Simulation summary

Q: What does r2SCAN meta-GGA give for tetragonal Sr$_{2}$BeN$_{2}$ (I4/mmm)?
A: The energy of formation is -0.98 eV/atom.

Task: estimate the r2SCAN meta-GGA result for tetragonal YAg$_{2}$ (I4/mmm).
Answer: density 7.94 g/cm³, energy above competing phases -41 meV/atom, cohesive energy 3.60 eV/atom and states at Fermi level 0.38 per eV per atom

Task: estimate the r²SCAN+U fit to orders, Monte Carlo result for orthorhombic KCoF$_{4}$ (Cmcm) (transition: Néel).
Answer: Néel temperature by the fit to orders 196 K

Task: estimate the r2SCAN meta-GGA result for rhombohedral RbSnCl$_{3}$ (rubidium trichlorostannate) (R3m).
Answer: computed band gap 2.09 eV

Q: What does r2SCAN meta-GGA give for tetragonal PtPb$_{2}$ (I4/mcm)?
A: The energy of formation is -0.17 eV/atom.

Q: What does HSE06 hybrid DFT give for orthorhombic KMoF$_{4}$ (Fdd2)?
A: The computed band gap is 4.13 eV.

Task: estimate the DFT (PBE) result for cubic Hg$_{3}$Te$_{2}$Cl$_{2}$ (I2$_{1}$3).
Answer: volume 32.4 Å³/atom
Experiment gives Hg3Te2Cl2 (I213) a volume of 29.01 Å³/atom (diffraction).

Task: estimate the r²SCAN+U result for orthorhombic FeSeO$_{4}$ (ferrous selenate) (Cmcm).
Answer: energy of formation -1.11 eV/atom

Q: What does r²SCAN+U give for monoclinic K$_{4}$V$_{7}$SbO$_{20}$ (Pc) (remark: the magnetic order is undecided)?
A: The net moment is 0.06 μB/atom.

Task: estimate the r2SCAN meta-GGA result for pyroxene CaMnGe$_{2}$O$_{6}$.
Answer: net moment 0.00 μB/atom

Q: What does r2SCAN meta-GGA give for tetragonal MnHf$_{3}$N$_{3}$ (P4/mmm) (wavelength: 633, thickness: 10)?
A: The least plasma energy over polarisations is 3.06 eV and the plasmonic quality −ε1/ε2 at 633 nm is 0.00.

Q: What does r²SCAN+U give for K2Co5O9 (C2/m)?
A: The volume is 12.1 Å³/atom.

Q: What does r2SCAN meta-GGA give for monoclinic Ca(ClO$_{4}$)$_{2}$ (calcium perchlorate) (C2/m)?
A: The density is 2.39 g/cm³, the energy above competing phases is 103 meV/atom and the cohesive energy is 3.16 eV/atom.
Measurements on Ca(ClO4)2 (Pbca) find a density of 2.651 g/cm³ (298 K).

Task: estimate the HSE06+D3 result for Cr2TaO6 (P21).
Answer: largest atomic moment 2.33 μB, magnetisation 0.00 T and lead of parallel spins over the best other order -2 meV per magnetic atom

Q: What does PBE0 give for WF3 (Pm-3m)?
A: The computed least direct gap is 4.65 eV and the density is 5.80 g/cm³.

Task: estimate the r2SCAN meta-GGA result for hexagonal RbBaLuF$_{6}$ (P$\bar{6}$).
Answer: computed band gap 7.24 eV

Q: What does PBE linear response, mean field give for L10 NiPd (transition: Curie)?
A: The mean-field Curie temperature by linear response is 493 K.

Q: What does DFT (PBE) give for orthorhombic WSe$_{2}$ (tungsten(IV) selenide) (Pnma)?
A: The energy of formation is -0.47 eV/atom.
As measured, WSe2 (P63/mmc) has a formation enthalpy of -185.3 kJ/mol (298 K).

Task: estimate the r²SCAN+rVV10 result for YRhTe (F-43m).
Answer: net moment 0.00 μB/atom

Q: What does r2SCAN meta-GGA give for RhGe2 (I4/mcm) (no spin)?
A: The density is 8.76 g/cm³, the cohesive energy is 4.65 eV/atom and the states at Fermi level is 0.354 per eV per atom.

Task: estimate the HSE06 hybrid DFT result for monoclinic Al$_{4}$GeO$_{8}$ (C2/m).
Answer: volume 9.9 Å³/atom

Q: What does r2SCAN meta-GGA give for rhombohedral LaI (lanthanum monoiodide) (R$\bar{3}$m)?
A: The volume is 42.8 Å³/atom.
Experimentally, LaI (P63/mmc) has a volume of 32.46 Å³/atom (diffraction).

Q: What does DFT (PBE) give for WB5 (P-6m2)?
A: The computed band gap is 0.00 eV.

Q: What does r²SCAN+rVV10 give for monoclinic CuCoTe$_{4}$ (P2$_{1}$/c)?
A: The mass that the first step takes up as O2 is 3.4 %.

Task: estimate the DFT (PBE) result for NiHfTa2O8 (P2).
Answer: largest atomic moment 1.58 μB and lead of parallel spins over the best other order -3 meV per magnetic atom

Task: estimate the r²SCAN+U result for rhombohedral Sr$_{2}$MnTeO$_{6}$ (R$\bar{3}$).
Answer: net moment 0.00 μB/atom

Task: estimate the r2SCAN meta-GGA result for ScTi3S6 (C2/m).
Answer: computed band gap 0.00 eV

Task: estimate the r2SCAN meta-GGA result for cubic MgNiH$_{3}$ (Pm$\bar{3}$m).
Answer: energy of formation -0.19 eV/atom

Q: What does r²SCAN+D4 give for monoclinic PBr$_{4}$ (Cm)?
A: The volume is 34.8 Å³/atom.

Task: estimate the r²SCAN+rVV10 result for monoclinic ordered ZrI$_{1.5}$Cl$_{0.5}$ (P2$_{1}$/m).
Answer: volume 29.9 Å³/atom

Task: estimate the r2SCAN meta-GGA result for monoclinic Pb$_{2}$Ti$_{4}$O$_{9}$F$_{2}$ (C2/m).
Answer: energy of formation -2.97 eV/atom

Q: What does DFT (PBE) give for rhombohedral La$_{2}$EuRh$_{2}$Te$_{2}$ (R$\bar{3}$m)?
A: The net moment is 0.99 μB/atom.